First-principles data

r2SCAN+rVV10 gives KPbSb in Pnma, orthorhombic an E$_{form}$ of -0.40 eV/atom.

Boltzmann equation in r2SCAN+U gives HfW2O8 in P213 (temperature: 300) a mean relative phonon linewidth at 300 K (r2SCAN+U) of 10.3 %.

r2SCAN+U gives B$_2$O$_5$Ti in R3m, rhombohedral a K$_0$ of 162 GPa.

r2SCAN+U predicts that AlCr2V3O12 in C2/m has a frequency of the lowest Γ-point optical mode of 99 cm^-1.

r2SCAN meta-GGA gives AlN$_8$Si$_2$Ti$_4$ in R3m, rhombohedral an energy width ΔE of the transparent range above the lowest plasmon resonance of 0.02 eV, a hyperbolic bandwidth of 0.54 eV, a chroma √(a*² + b*²) of 24, a lightness index L* of 38, a CIELAB red–green component of 18 and a b* of -16.

Experimentally, MgO (Fm-3m) has a volume of 9.34 Å³/atom (diffraction). HSE06 hybrid DFT gives MgO in Fm-3m an average volume per atom of 9.3 A^3/atom.

HSE06 hybrid DFT gives Ac$_3$Al$_4$LaO$_{12}$ in P4/mmm, tetragonal a magnetization M of 0.00 μB per atom.

DFT (PBEsol) gives a B$_4$SiTi$_3$(10$\bar{1}$3) slab in P$\bar{6}$m2, hexagonal a surface energy γ of 3.01 J/m².

r2SCAN+rVV10 predicts that AsO$_4$SbZn in Pbam, orthorhombic has a ρ of 5.46 g/cm³, an energy relative to competing phases of -8 meV/atom and an energy of cohesion of 4.19 eV/atom.

r2SCAN+rVV10 gives Bi$_9$InSb$_2$ in P$\bar{3}$m1, trigonal a shear modulus of 17 GPa and a Young's modulus of 46 GPa.

r2SCAN meta-GGA gives AuO$_4$ScSr$_2$ in I4/mcm, tetragonal an E$_{form}$ of -2.73 eV/atom.

r2SCAN+rVV10 predicts that a B$_6$H$_{11}$N$_5$O$_7$(10$\bar{1}$) slab in P2$_1$, monoclinic has a surface energy γ of 0.47 J/m².

HSE06 hybrid DFT predicts that OsGaP in Aea2 (remark: without spin-orbit coupling) has a computed band-gap energy of 0.06 eV.

Boltzmann equation in r2SCAN+rVV10 predicts that Bi$_{28}$K$_4$Sn$_{11}$Sr$_{28}$ in P23, cubic (temperature: 300) has a mean κ$_{lat}$ at T = 300 K obtained by solving the phonon Boltzmann equation with r2SCAN force constants of 0.29 W/m-K, a 300 K lattice thermal conductivity (LTC) in the lowest-κ direction from r2SCAN Boltzmann transport calculations of 0.29 W/m-K, a lattice thermal conductivity anisotropy ratio κ$_{max}$/κ$_{min}$ at 300 K (BTE, r2SCAN) of 1.00, a r2SCAN+vdW average phonon linewidth-to-frequency ratio at 300 K of 4.4 % and a relative coherence contribution to the lattice thermal conductivity at 300 K (dispersion-corrected r2SCAN) of 49 %.

Experiment gives GaN (P63mc) a thermal conductivity of 2 W/(cm K) (single crystal, 1e+18 carriers per cm³, in the basal plane, 298 K, n-type, laser flash). r2SCAN meta-GGA gives β-gallium(III) nitride (temperature: 300) a LTC in the direction of easiest heat flow at 300 K from the phonon Boltzmann equation at the r2SCAN level of 224.03 W/m-K, an isotropic average of the lattice thermal conductivity tensor at 300 K without isotopic disorder (phonon Boltzmann equation, r2SCAN meta-GGA) of 322.93 W/m-K, a r2SCAN BTE 4ph share of heat-carrying phonon scattering at T = 300 K of 5.8 %, a phonon MFP at 50% of cumulative κ$_L$ at 300 K from the Boltzmann transport equation with r2SCAN of 290.3 nm, a lattice contribution to the thermal conductivity along a at 300 K (Boltzmann transport, r2SCAN functional) of 224.03 W/m-K and a lattice thermal cond. κ$_{latt}$ ∥ b (T = 300 K, r2SCAN, Boltzmann eq.) of 224.03 W/m-K.

r2SCAN meta-GGA predicts that molybdenum dioxydichloride in Cc, monoclinic has a shear modulus of 9 GPa and a Young's modulus of 23 GPa.